- Hf2SnSe5Te (Cm): LDA (remark: doubtful: it includes the strain energy of another functional's geometry) formation energy -0.89 eV atom⁻¹
- B2 CsH: PET-OMAD-S (machine-learned potential) formation energy -0.18 eV atom⁻¹; vs experimental value: CsH (Fm-3m): formation enthalpy -13.48 kcal/mol (298 K, dissociation pressure)
- Hf3ZrSe6Te2 (Cm), sheet, 1 layer: vdW-DF-cx (remark: doubtful: it includes the strain energy of another functional's geometry) formation energy -1.18 eV atom⁻¹
- Cd4SSe2Te (Amm2): PET-OMat-S+D3(BJ) (machine-learned potential) formation energy -0.51 eV atom⁻¹
- Ni6Si7Ge (Pm): r2SCAN formation energy -0.33 eV atom⁻¹
- Zr2Ti2CrN5 (zirconium titanium chromium nitride) (I4mm): HSE06 (remark: not the ground state; doubtful: it includes the strain energy of another functional's geometry) formation energy -1.54 eV atom⁻¹
- ordered Mn8Si0.5Ge0.5 (C2/m): SevenNet-l3i5 (machine-learned potential) formation energy -0.04 eV atom⁻¹
- Zr2Ag2In3Sn intermetallic (Fmmm): HSE06 formation energy -0.32 eV atom⁻¹
- Ag2Cu3In intermetallic (Cm): r2SCAN (remark: doubtful: it relaxed to a cell whose proportions differ from the given one's by over 8%) formation energy 0.06 eV atom⁻¹
- MgSc3In intermetallic (Cmcm): PBEsol formation energy -0.26 eV atom⁻¹
- RhGa3 (P42/mnm): PBEsol formation energy -0.44 eV atom⁻¹; vs experimental value: formation enthalpy -179 kJ/mol (by direct synthesis calorimetry)
- La2Pd3Pt9Sb2 (lanthanum palladium platinum antimonide) (I4/mmm): PET-MAD-S 1.6 (machine-learned potential) formation energy -0.58 eV atom⁻¹